DFT results

We ran GGA-PBE on a neutral missing tin atom in a sheet of PtZrSn$_2$S$_4$Se$_4$ (36-atom supercell, elemental reference states) (remark: doubtful: it includes the strain energy of another functional's geometry) and found that its ΔE$_f$ is 2.68 eV.
We ran GGA-PBEsol on a (11-20)-oriented surface of 2H-aluminum phosphide (film thickness 9.7 Å) and found that its IP is 5.81 eV.
When a (110)-oriented surface of zinc-blende SiGe (H-passivated thin film, t = 3.9 Å) is calculated with r²SCAN, the calculated minimum direct energy gap is 2.435 eV.
When a neutral F vacancy in matlockite-type BaFCl (space group P4/nmm) (24-atom cell, from the pure elements) is calculated with r²SCAN (remark: doubtful: it includes the strain energy of another functional's geometry), the ΔE$_f$ is 6.71 eV.
When a germanium substitutional on arsenic in AlGaAsSb (space group #160) (+2% biaxial strain in the (0001) plane (indexed on the ordered cell), 1 in 7) is calculated with PW91, the substitution energy is 1.19 eV.
We ran PET-MAD-S 1.6 (machine-learned potential) on MoWS$_2$Te$_2$ (space group #6) (remark: doubtful: it includes the strain energy of another functional's geometry) and found that its formation energy from the elements is -0.57 eV atom⁻¹.
We ran LDA on a (11-20)-oriented surface of Ge$_2$SiC (space group #156) (film thickness 7.0 Å) and found that its E$_{vac}$ − E$_{CBM}$ is 4.30 eV.
We ran GGA-PBEsol on Fe3Al (space group Fm-3m) and found that its net magnetization is 1.45 Bohr magnetons per atom. In the lab, it shows a saturation moment per atom of 1.3 μB.
We ran r²SCAN on tetragonal lanthanum dicarbide and found that its a is 3.951 angstrom and its unit-cell parameter c is 6.570 angstrom. When it is measured, a = 3.934, c = 6.572 Å (diffraction).
When In$_6$Se$_5$S (space group #8) is calculated with PBE+D3(BJ) (remark: without LO-TO splitting), the highest phonon wavenumber at q = 0 (without LO–TO splitting) is 267 cm-1.
We ran rSCAN on a (11-20)-oriented surface of AlGa$_2$As$_2$Sb (space group #156) (film thickness 10.4 Å) and found that its IP is 5.15 eV.
When Al$_2$GaIn$_2$As$_5$ (space group #160) is calculated with GGA-PBEsol, the second-order elastic constant C$_{33}$ is 126.1 GPa and the second-order elastic constant C$_{44}$ is 29.53 GPa.